We ran PET-OMat-S (machine-learned potential) on SnSi5C4Ge2 (space group P3m1) (-2.4% uniaxial strain along [1-100]) and found that its cell volume per atom is 14.4 Å³ per atom.
When Ge5Si (space group Imm2) is calculated with mBJ, the reciprocal of the direction-averaged inverse hole effective mass is 0.137 mₑ.
We ran PET-OMat-S (machine-learned potential) on Ni2HgSe3 (space group P-3m1) and found that its lowest ω_opt(Γ) (< 0 if imaginary) is 49.89 cm-1.
We ran DFT-r2SCAN on ordered Cd0.5Zn0.5O (space group P3m1) (+0.5% biaxial strain in the (0001) plane) (remark: doubtful: it includes the strain energy of another functional's geometry) and found that its strain energy is 2.697 meV atom⁻¹.
We ran DFT-PBE on ordered Ni3Ge0.5Si0.5 (space group P4/mmm) (-1% biaxial strain in the (001) plane) (remark: doubtful: the average over energy may be far from the value at the Fermi level itself, and can even change the other way) and found that its DOS near EF (about ±0.2 eV) is 0.463 states/eV per atom.
We ran PW91 on Na3Cl2Br (space group I4/mmm) (+2% biaxial strain in the (110) plane) and found that its calculated band-gap energy is 4.52 eV.
When ordered Mg0.5Zn0.25Cd0.25O (space group P-4m2) (+2% uniaxial strain along [110]) is calculated with PET-OMat-S (machine-learned potential), the cell volume per atom is 13.4 Å³ per atom.
When Li4PCl (space group R-3m) is calculated with DFT (LDA), the cell volume per atom is 17.1 Å³ per atom.
We ran PET-MAD-S 1.6 (machine-learned potential) on K3ZnH5 (space group I4/mcm) (+0.75% biaxial strain in the (001) plane) and found that its strain energy is 0.202 meV atom⁻¹ and its mean in-plane stress σ∥ (positive = tensile) is 0.251 GPa.
In experiments on ZrFe2 (Fd-3m), the net moment is 1.15 μB/atom (at 4.2 K, from the saturation magnetisation, on a single crystal). We ran DFT-PBE on C15 ZrFe2 (space group Fd-3m) (-1.5% uniaxial strain along [110]) and found that its magnetic moment is 1.02 μ_B/atom.
We ran DFT (LDA) on KAuC2N2 (space group R-3) (remark: doubtful: it includes the strain energy of another functional's geometry) and found that its formation energy per atom is -0.01 eV atom⁻¹.
We ran DFT-PBE on ordered Hf0.5Ti0.5C (space group P4/mmm) and found that its cell volume per atom is 11.5 Å³ per atom.